- ordered CoNiGe0.5Si1.5 [Pm]: PET-OMat-S (machine-learned potential) lowest q = 0 optical phonon frequency ν_opt (minus sign if imaginary) 131.0 cm^-1
- AsSb3 [Cm], -0.5% biaxial strain in the (100) plane: DFT (PBE) (remark: doubtful) DOS within ~0.2 eV of EF 0.102 states/eV per atom
- ordered Ga0.25Al0.75P0.5As0.5 [Pm], +2.4% axial strain along [001] at fixed cross-section: DFT (PBEsol) (remark: without LO-TO splitting) ω_max(Γ) 400 cm^-1
- AgCuN [P-6m2]: SevenNet-l3i5 (machine-learned potential) (remark: without LO-TO splitting) ω_max(Γ) 370 cm^-1
- InN (indium nitride): DFT (PBEsol) GH 53.32 GPa, Young's modulus (Voigt–Reuss–Hill average) 141.3 GPa, C11 213.2 GPa, C12 107.2 GPa, C13 88.02 GPa, C33 222.4 GPa; vs experiment: C12 104 GPa (wurtzite, 300 K); InN (P63mc): C11 225 GPa (film, grazing-incidence inelastic x-ray scattering), C13 108 GPa (film, grazing-incidence inelastic x-ray scattering), C33 265 GPa (film, grazing-incidence inelastic x-ray scattering)
- TaSF2 [P4/mmm], (001)-plane biaxial strain: +2%, cell clamped out of plane: DFT-LDA DOS within ~0.2 eV of EF 0.461 states/eV per atom, mean magnitude of the group velocity on the Fermi surface 5.064 10⁵ m/s, mean in-plane stress σ∥ (positive = tensile) 5.732 GPa
- ordered Hf0.5Zr0.5Cl4 [P2]: PBE+D3(BJ) ε(0) 5.9
- NiV2O6 [C2/m]: DFT-LDA (remark: doubtful) electron band mass 3.32 m0
- ordered Ge0.5Si0.5O2 [P2_1], -1% equibiaxial strain in (001): DFT (PBEsol) (remark: without LO-TO splitting) ω_max(Γ) 1132 cm^-1
- Al (aluminum): DFT-LDA K0 85 GPa; vs experiment: bulk modulus 70 GPa (typical value)
- Ni6MgAlC2 [P4/mmm], +1.5% biaxial strain in the (001) plane: DFT (PBE) lattice strain Δd/d0 of the (001) planes -0.962 %
- B1 lithium bromide, at 5 GPa: GW (G0W0@PBE) calculated smallest direct gap 8.062 eV; vs experiment: LiBr (Fm-3m) at ambient pressure: band gap 7.6 eV
- ordered NaTa0.5Nb0.5O3 [Amm2], uniaxial [010] strain of +2.4%: DFT (PBE) lattice parameter a 7.870 Å, b lattice parameter 5.773 Å, unit-cell edge length c 5.640 Å, crystallographic density Dx 5.390 g/cm³, mean NN distance 2.032 Å, shortest Ta nearest-neighbour distance 1.931 Å
- ordered InTe0.5Se0.5 [R3m]: DFT-LDA K0 31 GPa
- H2NiO2 [C2/m]: optB86b-vdW+U largest single-site spin moment (m_max) 1.779 μB; vs experiment: H2NiO2 (beta, brucite type, P-3m1): ordered moment 2 μB (powder, for Ni, neutron diffraction)
- Ru2Cu3Al3 [P-6m2]: SevenNet-l3i5 (machine-learned potential) (remark: without LO-TO splitting) ω_max(Γ) 388 cm^-1
- PtNiCu6 [P4/mmm]: DFT (PBEsol) E_form -0.04 eV atom⁻¹
- Zr3NbMo2N6 [Cm]: DFT (PBEsol) average volume per atom 11.2 Å^3/atom
- Cs2LiVO4 [Cmc2_1], +1% equibiaxial strain in (001): DFT (PBEsol) (remark: doubtful) electron band mass 3.81 m0
- MnRu3 [Pmmm]: MACE-MPA-0 (machine-learned potential) GH 152.0 GPa, Young's modulus (Voigt–Reuss–Hill average) 378.8 GPa, Poisson's ratio (Hill) 0.246, longitudinal wave speed cL in a polycrystal 6.425 km/s, polycrystalline transverse sound velocity 3.728 km/s, Debye temperature ΘD from the average sound velocity 516.1 K
- Li2MgPb [P63/mmc], -2.4% biaxial strain in the (10-10) plane: revPBE+D3(BJ) calculated band gap 0.00 eV
- NbZrSi2O8 [I-4m2], +3.6% uniaxial strain along [001], other dimensions held: DFT (PBEsol) mean NN distance 1.730 Å, shortest Zr nearest-neighbour distance 2.143 Å, longest Zr–neighbour distance in the first coordination sphere 2.297 Å
- Al6N5Sb [Cm]: PET-OMat-S (machine-learned potential) average volume per atom 13.0 Å^3/atom
- Ga3AlAs4 [Amm2]: DFT (PBEsol) lattice parameter a 4.027 Å, b lattice parameter 8.047 Å, unit-cell edge length c 11.36 Å, crystallographic density Dx 4.834 g/cm³, mean NN distance 2.461 Å, shortest As nearest-neighbour distance 2.457 Å